Simulation summary

compound	symmetry	system	functional	V/N [Å³/atom]	experimental value
alpha-GeTe	-	ε_[1$\bar{1}$00] = -2%, uniaxial	DFT-PBEsol	26	unstrained GeTe (Fm-3m): volume 27.16 Å³/atom (diffraction)
fluorite-type H$_{2}$Lu	-	-	PET-OMAD-S (machine-learned potential)	10	volume 10.62 Å³/atom (diffraction)
rhombohedral Mg$_{2}$NNi$_{3}$	R$\bar{3}$m	-	DFT-PBE	12	-
D022 TaAl3	I4/mmm	at 3 GPa	PET-MAD-S 1.6 (machine-learned potential)	15	TaAl3 (I4/mmm) at ambient pressure: volume 15.75 Å³/atom (293 K, diffraction)
B1 CTi	-	-	MS2	10	volume 10.13 Å³/atom (diffraction)
c-AsB	-	-0.8% biaxial strain parallel to (111)	BLYP	14	unstrained AsB (F-43m): volume 13.63 Å³/atom (diffraction)
tetragonal Al$_{2}$InN$_{3}$	I$\bar{4}$m2	-4.5% biaxial strain parallel to (001)	optB88-vdW	12	-
trigonal AlBP$_{2}$	P3m1	ε_[1$\bar{1}$00] = -1.5%, uniaxial	DFT-r2SCAN	16	-
antifluorite Li$_{2}$O	-	at 8 GPa	DFT-PBEsol	7	Li2O (Fm-3m) at ambient pressure: volume 8.19 Å³/atom (diffraction)
hexagonal Mg$_{3}$N	P6$_{3}$22	-	DFT-r2SCAN	16	-
δ-H$_{2}$Ti	Fm$\bar{3}$m	-4.5% biaxial strain parallel to (001)	DFT-r2SCAN	7	unstrained H2Ti (Fm-3m): volume 7.42 Å³/atom (diffraction)
trigonal C$_{2}$K$_{2}$Pd	P$\bar{3}$m1	ε_[0001] = +0.5%, uniaxial	DFT-PBEsol	24	-